SrVO3Cl (space group Pnma) was studied in DFT (r2SCAN), where its ΔEf equals -2.8 eV/atom.
Within r2SCAN+rVV10, orthorhombic MnOCl2 (space group Immm) is found to have a decomposition energy (negative if stable) of 170 meV atom⁻¹.
RbTaCl6 (space group C2/c) was studied in HSEsol, where its magnetization M equals 0.0 μB/atom.
Within DFT (r2SCAN), tetragonal sodium ferrite (NaFeO2) (space group I-42d) is found to have an average volume per atom of 13 Å³/atom. In the lab, NaFeO2 (Pna21) shows a volume of 13.60 Å³/atom (diffraction).
cubic Ca3Ir4Si4 (space group I-43m) was studied in DFT (PBE), where its G equals 53 GPa and its modulus of elasticity equals 141 GPa.
ZrNCl (space group P213) was studied in r2SCAN+rVV10, where its magnetization M equals 0.0 μB/atom.
Within r2SCAN+rVV10, BaSiS3 (space group P212121) is found to have a ΔEf of -1.6 eV/atom.
Within DFT (PBE), Li3NbS4 (space group I-43m) is found to have an average volume per atom of 19 Å³/atom.
Within DFT (r2SCAN), hexagonal Pt2HfSi (space group P6_3/mmc) is found to have a bulk modulus B of 216 GPa.
Within r2SCAN+rVV10, RbSrAs (space group Pnma) is found to have a bulk modulus B of 26 GPa.
Within evGW0, chalcopyrite BeSiAs2 (space group I-42d) is found to have a calculated bandgap energy of 2.0 eV.
zabuyelite (Li2CO3) (space group C2/c) was studied in hybrid DFT (HSE06), where its magnetization M equals 0.0 μB/atom.
Within DFT (r2SCAN), tetragonal CsHg4Sb3 (space group P4/mmm) is found to have a mass per unit volume of 8.66 g/cm3, a decomposition energy (negative if stable) of 60 meV atom⁻¹, a cohesion energy of 1.40 eV/atom and a total DOS at the Fermi energy of 0.30 per eV per atom.
Within DFT (r2SCAN), orthorhombic TaRhPt (space group Pnma) is found to have a G of 103 GPa and a modulus of elasticity of 275 GPa.
cubic NaInSn (space group F-43m) was studied in DFT (r2SCAN), where its ΔEf equals -0.2 eV/atom.
Within DFT (PBE), tetragonal Li4(PO4)Br (space group P4/nmm) is found to have a calculated bandgap energy of 5.5 eV.
Within DFT (r2SCAN), rhombohedral LiBrO3 (space group R3m) is found to have a calculated minimum vertical gap between the valence and conduction bands of 4.37 eV.
monoclinic CoNbI6 (space group Pc) (double counting: following, kelvin: 600) was studied in PBEsol+DMFT at 600 K, paramagnetic, where its paramagnetic bandgap Eg calculated with DMFT equals 0.7 eV, its maximum single-axis long-lived local moment of the paramagnetic phase from DMFT equals 2.0 Bohr magnetons and its maximum root-mean-square z component of the instantaneous local moment in DMFT equals 2.00 Bohr magnetons.
tetragonal MnPt2Cu (space group P4/mmm) was studied in DFT (r2SCAN), where its mass per unit volume equals 14.97 g/cm3, its decomposition energy (negative if stable) equals -10 meV atom⁻¹, its cohesion energy equals 5.11 eV/atom and its total DOS at the Fermi energy equals 0.36 per eV per atom.
Within DFT (PBE), monoclinic ErNi2B2 (space group C2/c) (remark: 4f levels left out) is found to have a calculated bandgap energy of 0.0 eV.
Pd6GeSi2 (space group P-62m) was studied in DFT (r2SCAN), where its bulk modulus B equals 180 GPa.
tetragonal Sr3Cu2Fe2O5Se2 (space group I4/mmm) was studied in DFT (r2SCAN), where its average volume per atom equals 15 Å³/atom.
Within DFT (r2SCAN), orthorhombic MgNi11 (space group Cmmm) is found to have a magnetization M of 0.6 μB/atom.
tetragonal W3Al (space group P4/mmm) was studied in DFT (PBE), where its average volume per atom equals 16 Å³/atom.
Within DFT (r2SCAN), cubic PtIn6Ge2O9 (space group Fm-3m) is found to have a magnetization M of 0.0 μB/atom.
orthorhombic BaEu2NiO5 (space group Immm) was studied in r2SCAN+U, where its average volume per atom equals 14 Å³/atom. Experimentally, it has a volume of 14.24 Å³/atom (diffraction).
Within DFT (r2SCAN), V2OsSi (space group P42/mmc) is found to have an average volume per atom of 13 Å³/atom.
Within DFT (r2SCAN), tetragonal Pd2PtAg (space group P4/mmm) is found to have a magnetization M of 0.0 μB/atom.
LiBeN (space group Pnma) was studied in hybrid DFT (HSE06), where its average volume per atom equals 9 Å³/atom. In the lab, LiBeN (P21/c) shows a volume of 8.58 Å³/atom (diffraction).
tetragonal Mn2PtGa2 (space group I4/mmm) was studied in the learned potential PET-OMATPES, at its own relaxed structure and not DFT's, where its MLIP-relaxed volume equals 14.78 Å³/atom, its formation energy from a machine learning potential at its own optimized geometries equals -0.391 eV/atom and its machine-learned force field energy above the hull of competing phases at MLFF-optimised geometries equals 148 meV atom⁻¹.
double perovskite lanthanum zinc titanate was studied in DFT (PBE), where its calculated bandgap energy equals 3.0 eV. In the lab, it shows a band gap of 3.9 eV (powder, diffuse reflectance).
Within r2SCAN+rVV10, monoclinic WMoCl4F2 (space group Cm) is found to have a mass per unit volume of 4.70 g/cm3 and a cohesion energy of 4.20 eV/atom.